Calculations on CrNbCSi in R3m, rhombohedral with DFT-PBE yield an electronic density of states near the Fermi level (within about 0.2 eV) of 0.867 states/eV per atom, an average Fermi velocity of 2.682 10⁵ m/s, a spin polarization near the Fermi level of -15.61 % and a maximum local spin moment of 0.501 μ_B.
Calculations on TiVO₄ in I4̄m2, tetragonal with DFT-PBE yield an electronic density of states near the Fermi level (within about 0.2 eV) of 0.546 states/eV per atom, a spin polarization near the Fermi level of 95.31 %, a maximum local spin moment of 0.793 μ_B and an energy per atom referenced to the Cm structure of 30.33 meV/atom.
Calculations on SnSi₄C₂Ge₃ in Cm, monoclinic (-2% strain applied along the [001] axis) with SevenNet-l3i5 (machine-learned potential) yield a strain energy Es of 2.731 meV/atom and a σ (uniaxial, tension positive) of -2.445 GPa.
Experimentally, ZnTe (zinc blende, F-43m) has a highest zone-centre phonon of 177 cm⁻¹ (single crystal, 300 K, off-resonance Raman). With Stillinger-Weber (force field), we obtain for ZnTe in P6222 (remark: doubtful: it relaxed to a cell whose proportions differ from the given one's by over 8%; without LO-TO splitting) an ω_max(Γ) of 237 cm-1.
Calculations on MgZnSSe in Pmm2, orthorhombic (+1% strain applied along the [001] axis) with DFT-PBE yield a lowest optical phonon frequency at Γ (imaginary shown as negative) of 82.23 cm-1 and an average high-frequency dielectric constant of 5.359.
Calculations on Sb2Se3 in Pnma (+1.5% biaxial strain in the (100) plane) with PET-OMat-S+D3(BJ) (machine-learned potential) yield a strain energy Es of 2.827 meV/atom and a direction-averaged in-plane stress σip (positive for tension) of 1.104 GPa.
With DFT-PBEsol, we obtain for CuGaSTe in R3m, rhombohedral (-2% strain applied along the [0001] axis) a lowest optical phonon frequency at Γ (imaginary shown as negative) of 42.08 cm-1.
With GFN1-xTB (tight binding), we obtain for InGa₂N₃ in P3m1, trigonal ((0001) plane strained biaxially by +1%) a mean atomic volume of 14.4 A^3/atom.
Calculations on Ag₂Hf₂O₅ in P4/mmm, tetragonal with DFT-PBE yield an E_form of -2.10 eV/atom.
Calculations on scandium tantalate in P4̄m2, tetragonal (using the TiTaO₄ cell parameters) with DFT-PBE yield a calculated minimum vertical band gap of 2.936 eV.
When Gd2O3 (Ia-3) is measured, the volume is 15.80 Å³/atom (293 K, diffraction). Calculations on hexagonal gadolinium oxide in P3̄m1, trigonal with DFT-PBEsol yield a mean atomic volume of 13.9 A^3/atom.
Calculations on ordered Zr₀.₅Ti₀.₅Ge in Pmmn, orthorhombic with DFT-PBE yield an electronic density of states near the Fermi level (within about 0.4 eV) of 0.461 states/eV per atom.